Calculated properties

compound	symmetry	case	functional	remark	result	experimental value
CrFeGe2	Fm-3m	-	MS-PBEl	doubtful	DOS within ~0.4 eV of EF 0.665 states/eV per atom; spin polarization P close to the Fermi level -67.92 %; highest spin magnetic moment among all atomic sites 2.909 μ_B	-
Ta4ReWMn2	Pmm2	-	DFT (PBEsol)	-	formation enthalpy -0.2 eV atom⁻¹	-
lautite (CuAsS)	Pnma	-	DFT (PBEsol)	-	DOS within ~0.4 eV of EF 0.105 states/eV per atom	-
In2NbVO8	C2/m	m/n superlattice, m = 2, n = 2	r2SCAN meta-GGA	-	average distance from V to its 4 nearest neighbors 1.729 angstrom; average distance from Nb to its 4 nearest neighbors 1.848 angstrom	-
CuInSe2	P-4m2	-	PBEsol+D3(BJ)	-	Hill-averaged shear modulus GH 21.64 GPa; VRH Young's modulus 58.82 GPa; second-order elastic constant C11 106.7 GPa; second-order elastic constant C12 41.87 GPa; second-order elastic constant C13 60.61 GPa; second-order elastic constant C33 86.21 GPa	CuInSe2 (I-42d): shear modulus 21.81 GPa (polycrystal, 295 K, from pulse-echo speeds of sound); CuInSe2 (chalcopyrite, I-42d): Young's modulus 68.8 GPa (ultrasound)
LaCuInGa2	Imm2	-	DFT (PBEsol)	-	V/N 20 Å^3/atom	-
Li2MnCl4	Cmmm	-	r2SCAN meta-GGA	doubtful	directionally averaged hole effective mass (harmonic mean) 2.036 mₑ	-
SrCdBiH	P4/nmm	-	PET-OMAD-S (machine-learned potential)	-	Hill-averaged shear modulus GH 18.54 GPa; VRH Young's modulus 47.60 GPa; second-order elastic constant C11 75.20 GPa; second-order elastic constant C12 22.36 GPa; second-order elastic constant C13 26.35 GPa; second-order elastic constant C33 41.39 GPa	-